First-principles data

When A15 Nb₃Au ((111)-plane biaxial strain: -3%) is calculated with MACE-MPA-0 (machine-learned potential), the V/N is 17.3 Å³ per atom. When unstrained Nb3Au (Pm-3n) is measured, the volume is 17.56 Å³/atom (diffraction).
When C₁₈H₁₀Cl₂O₂S₂ [P1̄, No. 2] (under an applied pressure of 3 GPa) is calculated with HSE06+D3, the V/N is 9.8 Å³ per atom. In experiments on C18H10Cl2O2S2 (P-1) at ambient pressure, the volume is 11.20 Å³/atom (130 K, diffraction).
When Ti₆FeGa₂ [P6̄2m, No. 189] is calculated with HSE06, the V/N is 15.7 Å³ per atom.
When Ti₂FeIr₂PdZnGa [I2₁2₁2₁, No. 24] (ε_[100] = +1.2%, uniaxial) is calculated with r²SCAN, the V/N is 13.9 Å³ per atom.